Simulation summary

When tetragonal ZnCu₂SiTe₄ (space group I-4, tetragonal) is calculated with DFT-HSE06, the V/N is 26.9 Å³/atom.
We ran r2SCAN+rVV10 on triclinic Hg₃Cd₈ZrSe₁₂ (mercury cadmium zirconium selenide) (space group P1, triclinic) and found that its V/N is 29.0 Å³/atom.
We ran vdW-DF-cx on rhombohedral BiInSe₃ (bismuth indium selenide) (space group R3m, rhombohedral) and found that its V/N is 26.6 Å³/atom.
When MnRh5 (space group Cmmm) is calculated with DFT-r2SCAN, the V/N is 13.7 Å³/atom.
Experimentally, Nb3Rh (Pm-3n) has a volume of 16.73 Å³/atom (diffraction). When cubic Nb₃Rh intermetallic (space group Pm-3n, cubic) is calculated with DFT-r2SCAN, the V/N is 17.1 Å³/atom.
We ran DFT-r2SCAN on tetragonal CaGeN (space group P4/nmm, tetragonal) and found that its V/N is 15.9 Å³/atom.
We ran r2SCAN+U on triclinic Zn₁₅CoW₈O₃₂ (zinc cobalt tungsten oxide) (space group P1, triclinic) and found that its V/N is 13.4 Å³/atom.
In experiments on ZrCr5P3 (P21/m), the volume is 13.13 Å³/atom (293 K, diffraction). We ran DFT-r2SCAN on monoclinic ZrCr₅P₃ (zirconium chromium phosphide) (space group P2₁/m, monoclinic) and found that its V/N is 13.5 Å³/atom.
We ran r2SCANh on tetragonal ordered ZnGe₀.₅Si₀.₅P₂ (space group I-4, tetragonal) and found that its V/N is 19.4 Å³/atom.
When cubic LaCu₇O₁₂ (lanthanum copper oxide) (space group Im-3, cubic) is calculated with r2SCAN+U, the V/N is 9.7 Å³/atom.
When hexagonal TaMnGe (tantalum manganese germanide) (space group P-62m, hexagonal) is calculated with DFT-r2SCAN, the V/N is 15.0 Å³/atom.
When BSb (space group F-43m) (no spin) is calculated with r2SCAN+rVV10, the V/N is 17.9 Å³/atom.
We ran DFT-r2SCAN on Sr24Hf5SiO36 (space group P-3) and found that its V/N is 15.4 Å³/atom.
We ran HSE06+D3 on BiSc16In15S48 (space group P1) and found that its V/N is 22.3 Å³/atom.
As measured, HfGeTe4 (Cmc21) has a volume of 29.03 Å³/atom (290 K, diffraction). We ran r2SCAN+D4 on orthorhombic HfGeTe₄ (space group Cmc2₁, orthorhombic) and found that its V/N is 30.1 Å³/atom.
When orthorhombic NdCu₄Si₂ (neodymium copper silicide) (space group Cmmm, orthorhombic) is calculated with DFT-r2SCAN, the V/N is 15.0 Å³/atom.